With DFT (PBEsol), we obtain for Ta2Nb3N5 [#187] a lattice parameter a of 2.931 Å, a c of 14.32 Å, a crystal density of 11.08 g/cm^3, a mean distance to the closest neighbouring atom of 2.213 Å, a minimum first-shell distance around Ta of 2.211 Å and a longest Ta bond length in the first coordination shell of 2.220 Å. With DFT (PBEsol), we obtain for InAl3C3 [#187] (under uniaxial strain of -1.5% in the [1-100] direction) a lattice parameter a of 3.373 Å, a c of 9.444 Å, a crystal density of 4.088 g/cm^3, a mean distance to the closest neighbouring atom of 2.013 Å, a minimum first-shell distance around Al of 1.958 Å and a longest Al bond length in the first coordination shell of 2.130 Å. With DFT (PBE), we obtain for post-perovskite calcium iridate ((001)-plane biaxial strain: -1%) a lattice parameter a of 3.177 Å, a lattice parameter b of 9.754 Å, a c of 7.399 Å, a crystal density of 8.119 g/cm^3, a mean distance to the closest neighbouring atom of 2.081 Å and a minimum first-shell distance around Ca of 2.316 Å. In experiments on CaIrO3 (post-perovskite, Cmcm), a = 3.147, b = 9.859 Å (Cmcm setting, diffraction, on the paper's own axes). With DFT (PBEsol), we obtain for Ge2HfN4 [#6] ((010)-plane biaxial strain: +3%) a lattice parameter a of 8.349 Å, a lattice parameter b of 3.152 Å, a c of 8.555 Å, a crystal density of 6.237 g/cm^3, a mean distance to the closest neighbouring atom of 1.902 Å and a minimum first-shell distance around N of 1.869 Å. Calculations on Cu4SbAs [#99] with DFT (PBE) yield a lattice parameter a of 3.935 Å, a c of 6.038 Å, a crystal density of 8.006 g/cm^3, a mean distance to the closest neighbouring atom of 2.549 Å, a minimum first-shell distance around Cu of 2.534 Å and a longest Cu bond length in the first coordination shell of 2.784 Å. With DFT (PBEsol), we obtain for Mn3Fe5 [#35] a lattice parameter a of 2.761 Å, a lattice parameter b of 3.931 Å, a c of 15.87 Å, a crystal density of 8.565 g/cm^3, a mean distance to the closest neighbouring atom of 2.391 Å and a minimum first-shell distance around Mn of 2.360 Å. With DFT (PBE), we obtain for PdNiAg2 [#47] ((010)-plane biaxial strain: +1.6%) a lattice parameter a of 2.845 Å, a lattice parameter b of 3.840 Å, a c of 5.682 Å, a crystal density of 10.19 g/cm^3, a mean distance to the closest neighbouring atom of 2.756 Å and a minimum first-shell distance around Ag of 2.732 Å. With DFT (PBEsol), we obtain for ZrNbN2 [#123] ((001)-plane biaxial strain: -1.5%) a lattice parameter a of 3.104 Å, a c of 4.482 Å, a crystal density of 8.157 g/cm^3, a mean distance to the closest neighbouring atom of 2.195 Å, a minimum first-shell distance around Nb of 2.195 Å and a longest Nb bond length in the first coordination shell of 2.241 Å. Calculations on kesterite-type copper zinc tin sulfide (under uniaxial strain of -2.25% in the [001] direction) with DFT (PBEsol) yield a lattice parameter a of 5.424 Å, a c of 10.52 Å, a crystal density of 4.715 g/cm^3, a mean distance to the closest neighbouring atom of 2.299 Å, a minimum first-shell distance around Cu of 2.271 Å and a longest Cu bond length in the first coordination shell of 2.273 Å. Experimentally, unstrained Cu2ZnSnS4 (tetragonal, I-4) has a = 5.427 Å and a density of 4.49 g/cm³ (directly measured density). Calculations on MgHgCrF6 [#102] with PBE+U yield a lattice parameter a of 4.931 Å and a c of 10.32 Å. With DFT (PBE), we obtain for InGaSb2 [#156] ((0001)-plane biaxial strain: -2%) a lattice parameter a of 4.442 Å, a c of 7.545 Å, a crystal density of 5.513 g/cm^3, a mean distance to the closest neighbouring atom of 2.723 Å, a minimum first-shell distance around Sb of 2.694 Å and a longest Sb bond length in the first coordination shell of 2.865 Å. Calculations on Sn2Si4C5Ge [#6] (under uniaxial strain of +0.5% in the [100] direction) with DFT (PBE) yield a lattice parameter a of 5.936 Å, a lattice parameter b of 3.324 Å, a c of 8.461 Å, a crystal density of 4.799 g/cm^3, a mean distance to the closest neighbouring atom of 1.977 Å and a minimum first-shell distance around C of 1.882 Å. With DFT (r2SCAN), we obtain for HgZnS2 [#8] ((010)-plane biaxial strain: +1.5%) a lattice parameter a of 15.00 Å, a lattice parameter b of 3.908 Å, a c of 9.766 Å, a crystal density of 5.961 g/cm^3, a mean distance to the closest neighbouring atom of 2.425 Å and a minimum first-shell distance around S of 2.358 Å. Calculations on Ga2TeS [#187] ((0001)-plane biaxial strain: +0.75%) with PBE+D3(BJ) yield a lattice parameter a of 3.878 Å, a c of 15.92 Å, a crystal density of 4.790 g/cm^3, a mean distance to the closest neighbouring atom of 2.479 Å, a minimum first-shell distance around S of 2.431 Å and a longest S bond length in the first coordination shell of 2.431 Å. Calculations on Ag3CuIn8 [#21] with DFT (r2SCAN) yield a lattice parameter a of 5.534 Å, a lattice parameter b of 9.685 Å, a c of 9.709 Å, a crystal density of 8.333 g/cm^3, a mean distance to the closest neighbouring atom of 2.856 Å and a minimum first-shell distance around In of 2.865 Å. Calculations on Au2Cu [#164] ((0001)-plane biaxial strain: +1.5%) with DFT (PBE) yield a lattice parameter a of 2.937 Å, a c of 6.588 Å, a crystal density of 15.44 g/cm^3, a mean distance to the closest neighbouring atom of 2.676 Å, a minimum first-shell distance around Au of 2.676 Å and a longest Au bond length in the first coordination shell of 2.977 Å. Calculations on CoSb6Te2 [#189] with DFT-LDA yield a lattice parameter a of 8.250 Å, a c of 3.847 Å, a crystal density of 7.650 g/cm^3 and a mean distance to the closest neighbouring atom of 2.874 Å. With DFT (r2SCAN), we obtain for TiTa2NbC4 [#12] (under uniaxial strain of +2% in the [100] direction) a lattice parameter a of 10.62 Å, a lattice parameter b of 3.127 Å, a c of 5.423 Å, a crystal density of 10.32 g/cm^3, a mean distance to the closest neighbouring atom of 2.205 Å and a minimum first-shell distance around C of 2.194 Å. Calculations on SrSi6N8 [#44] with DFT (r2SCAN) yield a lattice parameter a of 7.878 Å, a lattice parameter b of 9.284 Å, a c of 4.812 Å, a crystal density of 3.474 g/cm^3 and a mean distance to the closest neighbouring atom of 1.776 Å. Experiment gives it a = 7.855, b = 9.26, c = 4.801 Å (diffraction, on the paper's own axes). With DFT (r2SCAN), we obtain for SrPd2As2 [I4/mmm] (+3% biaxial strain in the (001) plane) a lattice parameter a of 4.527 Å, a c of 10.02 Å, a crystal density of 7.284 g/cm^3, a mean distance to the closest neighbouring atom of 2.726 Å, a minimum first-shell distance around As of 2.553 Å and a longest As bond length in the first coordination shell of 2.575 Å. Experimentally, unstrained SrPd2As2 (I4/mmm) has a = 4.383, c = 10.179 Å. With DFT (PBEsol), we obtain for rhombohedral LaAlO3 [R-3c] a lattice parameter a of 5.353 Å, a c of 13.04 Å, a crystal density of 6.583 g/cm^3, a mean distance to the closest neighbouring atom of 2.016 Å and a minimum nearest-neighbour distance for Al of 1.899 Å. In the lab, it shows a = 3.79 Å (pseudo-cubic perovskite, single crystal, pseudo-cubic lattice parameter) and a density of 6.51 g/cm³ (rhombohedral perovskite). Calculations on Ga5PAs4 [#8] with DFT (r2SCAN) yield a lattice parameter a of 13.18 Å, a lattice parameter b of 3.979 Å, a c of 9.737 Å, a crystal density of 5.077 g/cm^3, a mean distance to the closest neighbouring atom of 2.417 Å and a lattice angle β of the conventional cell of 119.5 °. Calculations on Ba3ZrTi2O9 [#99] with DFT (PBEsol) yield a lattice parameter a of 4.064 Å, a c of 12.17 Å, a crystal density of 6.138 g/cm^3 and a mean distance to the closest neighbouring atom of 2.151 Å. With DFT (PBEsol), we obtain for Ta6NbC7 [R-3m] (+1% biaxial strain in the (0001) plane) a lattice parameter a of 3.174 Å, a c of 53.49 Å, a crystal density of 13.48 g/cm^3, a mean distance to the closest neighbouring atom of 2.229 Å, a minimum first-shell distance around Ta of 2.221 Å and a longest Ta bond length in the first coordination shell of 2.235 Å.